According to HSE06 hybrid DFT, B1 AlN has a calculated band gap of 6.07 eV. When AlN (hexagonal) is measured, the band gap is 6.2 eV (300 K, direct). At the r2SCAN meta-GGA level, In₅P₂As₃ (Imm2, no. 44) ((010) plane strained biaxially by +1.5%) shows a calculated band gap of 0.24 eV. Experimentally, In5P2As3 (alloy, F-43m) has a band gap of 0.79 eV (film, 77 K, photoluminescence). At the DFT-LDA level, Ta2MoReS8 (Cm) shows a calculated band gap of 0.00 eV. According to r2SCAN meta-GGA, SnCdTe₂ (C2/m, no. 12) (with the lattice vectors of SnGeTe₂) has a calculated band gap of 0.00 eV. According to GW (G0W0 from PBE), NaLiSiH₆ (F4̄3m, no. 216) (uniaxially strained by +0.5% along [111]) has a calculated band gap of 3.83 eV. According to GGA-PBE, Sc3Zn2InO8 (Cm) (+1% biaxial strain in the (010) plane) has a calculated band gap of 2.17 eV. According to DFT-LDA, MnPt₂Al (Fm3̄m, no. 225) has a calculated band gap of 0.00 eV. At the HSE06@PBE level, SnSi₅Ge₆ (Cm, no. 8) shows a calculated band gap of 0.85 eV. At the GGA-PBEsol level, CoAg3 (Pmm2) (+3% uniaxial strain along [100], other dimensions held) shows a calculated band gap of 0.00 eV. At the DFT-LDA level, InGaAs2 (Cm) (-0.8% uniaxial strain along [010]) shows a calculated band gap of 0.00 eV. Experiment gives Ga0.5In0.5As (alloy, F-43m) a band gap of 0.72 eV (polycrystal, 300 K, direct, n = 5e16 to 2.5e18 cm-3, photoconductivity). At the HSE06@PBE level, GeSi₃O₈ (Immm, no. 71) shows a calculated band gap of 5.87 eV. At the DFT-LDA level, IrNi (P4/mmm, no. 123) (with the lattice vectors of CoNi) shows a calculated band gap of 0.00 eV. At the PBE0@PBE level, SnSi₃O₈ (C2, no. 5) (under 6 GPa pressure) shows a calculated band gap of 5.96 eV. At the HSE06@PBE level, Te3MoO12 (R-3) shows a calculated band gap of 3.21 eV. According to GGA-PBE, W₃Ru (P2/m, no. 10) (+2.4% [010]/[100] shear strain) has a calculated band gap of 0.00 eV. At the mBJ level, Rb2AgInCl6 double perovskite (Fm-3m) shows a calculated band gap of 2.45 eV.